Calculated properties

With DFT (PBEsol), we obtain for TiHfCN in No. 123 a density of states within about 0.2 eV of the Fermi level of 0.282 states/eV per atom and a mean Fermi velocity of 6.896 10⁵ m/s.
Calculations on Ruddlesden-Popper Sr3Fe2O6 (+2.4% biaxial strain in (110), no Poisson relaxation) with DFT (PBE) yield a net magnetic moment of 0.79 μB per atom.
Calculations on ScP in No. 225 (using the ScAs cell parameters) with DFT (LDA) yield a density of states within about 0.2 eV of the Fermi level of 0.133 states/eV per atom.
Experiment gives NiGe (Pnma) a volume of 13.40 Å³/atom (diffraction). With DFT (r2SCAN), we obtain for NiGe in No. 221 a volume of 12.7 Å³ per atom.